Calculated properties

Compound & Space group & Case & Theory & Calculated bandgap energy [eV] & expt. \\
\hline
AlB$_{3}$N$_{4}$ & - & atomically thin sheet & DFT-r2SCAN & 4.64 & - \\
CuPt-type InGaAs$_{2}$ & - & (11$\bar{2}$0) facet, 10.6-Å-thick slab & HSEsol & 1.27 & Ga0.5In0.5As (alloy): band gap 0.8 eV (polycrystal, 100 K, direct, n = 5e16 to 2.5e18 cm-3, photoconductivity) \\
wurtzite AlN & P63mc & (10-10) surface, 5.4 Å film & PBEsol+D3(BJ) & 2.54 & bulk AlN (wurtzite, P63mc): band gap 6.2 eV (300 K, direct) \\
HfSnS4 & C2/m & - & DFT-r2SCAN & 0.27 & - \\
GaAlN$_{2}$ & P3m1 & (11$\bar{2}$0) facet, 4.7-Å-thick slab & HSE06@PBE & 2.88 & - \\
MgZnO$_{2}$ & P4/mmm & - & HSEsol & 3.34 & MgZnO2 (alloy, P63mc): band gap 4.5 eV (film) \\
Ni$_{3}$Ga$_{4}$ & C2/m & (110) facet, 10.9-Å-thick slab & WC & 0.00 & - \\
bismuth selenide & Pnma & (100) facet, 11.7-Å-thick slab & HSE06@PBE & 1.48 & bulk Bi2Se3 (tetradymite, R-3m): band gap 0.27 eV (298 K) \\